DFT results

ZrAgAl (P31m), neutral Ag_i, 27-atom supercell by HSE06 -> D(E) averaged from about 0.4 eV below to about 0.4 eV above EF 0.427 states/eV per atom
Au3InSnBi (R3) by r2SCAN+D3(BJ)-ATM -> D(E) averaged from about 0.4 eV below to about 0.4 eV above EF 0.397 states/eV per atom
Pt2Ag3 (R-3m) by r2SCAN -> unit-cell edge length a 2.803 Å, unit-cell parameter c 35.69 Å, volumetric mass density 14.64 g cm⁻³, mean nearest-neighbour distance 2.803 Å, smallest interatomic separation 2.803 Å
Au12AgIn3 (Amm2), neutral V_Au (site 2 of 6), 32-atom supercell by HSE12s -> D(E) averaged from about 0.4 eV below to about 0.4 eV above EF 0.257 states/eV per atom
rammelsbergite (nickel diarsenide) (Pnnm), (100)-oriented surface, slab thickness = 7.1 Å by r2SCAN+rVV10 (remark: doubtful: it includes the strain energy of another functional's geometry) -> surface formation energy 1.58 J/m²
ordered Sn0.5Ge0.5InP2 (Fmm2), neutral In_Sn, 32-atom supercell by SOGGA -> D(E) averaged from about 0.4 eV below to about 0.4 eV above EF 0.180 states/eV per atom
KTl (Cmce), neutral K vacancy (next to 4 K and 6 Tl), 24-atom cell, Tl-rich by HSE06 (remark: doubtful: it includes the strain energy of another functional's geometry) -> formation enthalpy 0.69 eV
ordered CoGe1.5Sn0.5 (Aem2) by r2SCAN -> mean atomic volume 15.3 A^3/atom
ordered MgSn0.5Si0.5N2 (P2_1), neutral V_Mg (site 2 of 2), 32-atom supercell by mBEEF -> net magnetic moment of the simulation cell (spin only) 2 Bohr magnetons, maximum site-projected spin moment 0.526 Bohr magnetons
Ti6Nb3FeCo2 (Cmmm) by r2SCAN -> D(E) averaged from about 0.4 eV below to about 0.4 eV above EF 0.821 states/eV per atom, electron spin polarization in an energy window around EF 6.96 %, maximum site-projected spin moment 1.357 Bohr magnetons
RuAl6 (Cmcm) by r2SCAN -> D(E) averaged from about 0.4 eV below to about 0.4 eV above EF 0.256 states/eV per atom
La2Pd5Ge2 (P4/mmm), neutral V_Pd (14-fold site), 36-atom supercell by r2SCAN -> average displacement of first-nearest-neighbor atoms away from the defect site 0.002 Å, largest displacement magnitude among host-lattice atoms 0.051 Å
ordered In0.875Ga0.125Se (R3m), sheet, 2-layer-thick film by r2SCAN+rVV10 -> energy of cleavage 0.27 J/m²
HfSiO4 (I41/amd), (110) surface, 4.6 Å film by PBE0@PBE -> E_vac − E_VBM 9.48 eV
BaMgF4, (010) film, about 7 Å thick, with H for the outermost F by PBEsol -> E_vac − E_VBM 5.43 eV
LiMgPdSn(110) (F-43m), slab thickness = 4.5 Å by r2SCAN -> D(E) averaged from about 0.2 eV below to about 0.2 eV above EF 0.426 states/eV per atom
Au4Ag4Sn (I4/mmm), neutral V_Ag, 27-atom supercell by r2SCAN -> D(E) averaged from about 0.4 eV below to about 0.4 eV above EF 0.273 states/eV per atom
Pb4CdSTe4 (R-3m), (11-20) surface, 8.8 Å film by r2SCAN -> surface formation energy 0.20 J/m²
LaY2AlO6 (R3) by PBEsol -> low-frequency dielectric constant 23.0
Pt2Si (P31m), Ru substituting for Pt (11-fold site), 1 in 18 by HSE06 (remark: doubtful: it includes the strain energy of another functional's geometry) -> ΔE_sub 0.80 eV
PtPd5GeSi2 (Amm2), Zn_Pd (site 3 of 3), substituted fraction x = 1/20 by PBEsol -> ΔE_sub 0.62 eV
Föppl-structure dilithium peroxide, Ge_O, substituted fraction x = 1/16 by DD-PBE0 -> calculated widest band gap in the vicinity of the Fermi level 3.487 eV, calculated HOMO-LUMO gap 0.000 eV, net magnetic moment of the simulation cell (spin only) 2 Bohr magnetons, maximum site-projected spin moment 0.267 Bohr magnetons [experiment: undoped LiO (P63/mmc): optical gap 3.0 eV (powder, 295 K, UV/Vis diffuse reflectance)]
ZrZn3(0001) (P6_3/mmc), slab thickness = 10.8 Å by MS-B86bl -> D(E) averaged from about 0.2 eV below to about 0.2 eV above EF 0.627 states/eV per atom
Mg2Ni3As (R-3m), Cu_Ni, substituted fraction x = 1/12 by HSE06 (remark: doubtful: it includes the strain energy of another functional's geometry) -> ΔE_sub 0.56 eV
Ca3LaY4C16 (I4mm) by r2SCAN -> volumetric mass density 3.735 g cm⁻³, mean nearest-neighbour distance 1.686 Å, unit-cell edge length a 5.330 Å, unit-cell parameter c 25.26 Å, mean interatomic distance between lanthanum and its 10 nearest neighbouring atoms 2.719 Å, mean interatomic distance between calcium and its 10 nearest neighbouring atoms 2.705 Å
Cs2CaI4 (I4/mmm) by LAK (remark: doubtful: it includes the strain energy of another functional's geometry) -> E_form -1.94 eV/atom
Sr2Au(001) (Pnnm), slab thickness = 6.7 Å by PBEsol -> D(E) averaged from about 0.2 eV below to about 0.2 eV above EF 0.738 states/eV per atom
ordered InSe0.5S0.5(110) (Pmn2_1), slab thickness = 7.6 Å by HSE06 (remark: doubtful: a label or description may not fit the structure that was computed) -> surface formation energy 0.45 J/m²
MgLaAgSi2 (I-4m2) by TM -> calculated Eg 0.00 eV
Ba4ZnO (Cmcm) by PBEsol -> calculated Eg 0.00 eV
TaTi2Si3(100) (P2/m), slab thickness = 8.4 Å by r2SCAN -> work function Φ 3.60 eV
PdSnSe2 (R-3m) by PET-OMat-S (machine-learned potential) -> mean atomic volume 22.1 A^3/atom